Calculated properties

## Hg4P (R-3m)
PBE results
cell volume per atom: 24.0 Å3/atom

## Ru7Ni3 (Amm2), -0.8% biaxial strain in the (100) plane
PET-OMat-S (machine-learned potential) results
strain energy per atom: 2.850 meV atom⁻¹
average in-plane stress (tensile positive): -4.485 GPa

## Al3Zn (Pm-3m)
PBEsol results
lowest ω_opt(Γ) (< 0 if imaginary): 130.6 cm⁻¹

## InPb4Te5 (I4/mmm), -3% uniaxial strain along [100]
PBEsol results
cell volume per atom: 32.3 Å3/atom

## MgMnO2 (C2/m)
PBEsol results
maximum local spin moment: 4.358 μ_B

## cubic CaFeO3
MS2 results
remark: doubtful: the k-mesh, or the interpolation on it, may be too coarse
maximum local spin moment: 2.880 μ_B
experiment: CaFeO3 (Pnma): ordered moment 3.5 μB (for Fe, the larger of two Fe moments, in a spiral model, at 15 K, by neutron diffraction, on a powder)

## CdNi2O4 (I41/amd)
PBE+U results
magnetization M: 0.29 μ_B/atom

## Nb2VN3 (Immm)
PBEsol results
first-shell V bond distance (max.): 2.154 Å

## HfZrVN3 (P3m1)
SevenNet-0 (machine-learned potential) results
C11: 301.9 GPa
C12: 240.6 GPa
C13: 177.8 GPa
C33: 324.5 GPa
C44: 15.84 GPa

## Fe3Co (Cmmm), -0.75% uniaxial strain along [001]
SevenNet-l3i5 (machine-learned potential) results
cell volume per atom: 11.2 Å3/atom

## CdFeC2O6 (R-3), on the lattice of CaCdC2O6
PBEsol results
magnetization M: 0.40 μ_B/atom

## CaPd2As2 (I4/mmm), +3% biaxial strain in the (001) plane
PBEsol results
electronic DOS in a window of about ±0.2 eV centered on the Fermi energy: 0.370 states/eV per atom
strain energy per atom: 10.12 meV atom⁻¹
average in-plane stress (tensile positive): 2.904 GPa

## Au4InSb (F-43m)
PBE results
calculated energy band gap: 0.00 eV

## PdCoNi2 (F-43m)
PBE results
E_f: 0.15 eV/atom

## Ti4C3N (R-3m)
SCAN results
electronic DOS in a window of about ±0.2 eV centered on the Fermi energy: 0.195 states/eV per atom

## ordered Cd0.5Hg0.5S (Pmn21)
PET-OMat-S (machine-learned potential) results
cell volume per atom: 26.6 Å3/atom